crystal; space group; case; experiment; method; remark; result
Cu3ZnGa2; P4/mmm; using the Ir3ZnGa2 cell parameters; -; HSE06; without LO-TO splitting; highest optical phonon frequency at Γ 173 cm-1
In2Al2NAs3; P-4m2; -; -; HSE06; -; calculated min. direct gap 0.487 eV
Na2BiInS4; P2/m; -; -; SevenNet-0 (machine-learned potential); -; V/N 23.1 A^3/atom
CsRbPb2I6; Pmn21; -; -; PBEsol+D3; -; calculated min. direct gap 2.424 eV
Cs4TlI4Cl; I4; +1.6% uniaxial deformation along [100], cell otherwise fixed; -; DD-RSH-CAM; -; calculated min. direct gap 6.221 eV
WTlOI3Br; Cm; -; -; r2SCAN+rVV10; -; "mean nearest-neighbor distance dNN(Br) 2.542 Å; mean nearest-neighbor distance dNN(I) 2.719 Å"
Hf2SnN; R-3m; -; -; HSE06; -; V/N 16.8 A^3/atom
HfNb2TaC4; Pmm2; -; -; OFR2; -; V/N 11.4 A^3/atom
TiPtGe; P-6m2; -; -; HSEsol; -; V/N 14.8 A^3/atom
Zr2CuAs4; P-4m2; biaxially strained by -0.75% in the (001) plane; -; LDA; -; "density of electronic states g(E) within roughly 0.2 eV on either side of the Fermi level 0.253 states/eV per atom; E_strained − E_unstrained 1.210 meV per atom; mean in-plane stress (negative in compression) -1.323 GPa"
Pd2Fe7; P-31m; using the Co2Fe7 cell parameters; -; r²SCAN; doubtful: the cells may be in different spin or electronic states, so their differences needn't come from the stated change; average Pd-site bond length (12 nearest neighbors) 2.423 Å
L21 TiRu2Al; -; -; -; AM05; doubtful: it includes the strain energy of another functional's geometry; formation enthalpy -0.71 eV atom⁻¹
ordered Cd0.5Hg0.5Te; P3m1; -; -; HSE06; -; calculated E_gap 0.58 eV
ordered In0.25Ga0.25Al0.5P0.5Sb0.5; P2; +2.4% equibiaxial strain in (001), other strain components zero; -; M06; -; calculated E_gap 1.17 eV
MnCr2Te4; P-1; -; -; r²SCAN; -; bulk modulus B0 46 GPa
AgZn2GaSe4; I-42m; +2.4% uniaxial strain along [110]; -; Hartree-Fock; -; "E_strained − E_unstrained 2.879 meV per atom; applied uniaxial stress (σ > 0 for tension) 1.447 GPa"
Heusler MnCo2Ge; -; +0.8% axial strain in the [111] direction; unstrained MnCo2Ge (Fm-3m): ordered moment 3.25 μB (for Mn, XMCD); WC; -; "density of electronic states g(E) within roughly 0.2 eV on either side of the Fermi level 0.327 states/eV per atom; average vF 4.958 10⁵ m/s; spin polarization P close to the Fermi level 97.96 %; highest spin moment of any atom 2.926 μB"
B4P3Sb; Amm2; -0.75% axial strain in the [001] direction; -; GFN1-xTB (tight binding); -; V/N 13.1 A^3/atom
ordered YTe0.5Se1.5; P-4m2; -; -; PET-MAD-S 1.6 (machine-learned potential); -; V/N 24.4 A^3/atom
PdMn8; I4/mmm; using the PdNi8 cell parameters; -; r²SCAN; "doubtful: a missing or small moment may come from starting with too little spin, or none; without LO-TO splitting"; highest optical phonon frequency at Γ 325 cm-1
ordered ZnGe0.5Si0.5N2; I-42m; -; -; PET-OMat-S (machine-learned potential); -; bulk modulus B0 179 GPa
RaSrBr4; R-3m; -; -; LDA; -; me* 0.29 mₑ
ordered Cd0.25Zn0.75Te; P-43m; using the PbZn3Te4 cell parameters; -; PBEsol; -; lowest optical phonon frequency at Γ (imaginary shown as negative) 49.32 cm-1
Fr2Ga2P2O; C2/m; -; -; TM; -; V/N 25.1 A^3/atom
SrGa2Ge2O8; P-3; -; -; PBEsol; -; me* 0.39 mₑ
Ca2Pd2Cd; Immm; -; -; r2SCAN-L; -; density of electronic states g(E) within roughly 0.2 eV on either side of the Fermi level 0.413 states/eV per atom
Ag10PtAu; Fmmm; +3% biaxial strain in the (100) plane, other dimensions held; -; r²SCAN; without LO-TO splitting; highest optical phonon frequency at Γ 151 cm-1
cubic Laves phase LaNi2; -; -; volume 16.29 Å³/atom (diffraction); HSE06; -; V/N 16.4 A^3/atom
CsCl3; R-3m; -; -; LDA; -; Debye temperature (elastic) 174.2 K
Cd5ZnSe4Te2; Cm; -; -; HSE06; -; V/N 30.0 A^3/atom
ZnIn2SiO6; R3; -; -; PBEsol; -; total (electronic + ionic) dielectric constant 16.0
Gd3MoO6; R-3; -; -; M06-SX; doubtful: the run may have ended in a false, metastable or unconverged electronic or spin state; net magnetic moment μ 2.20 μB/atom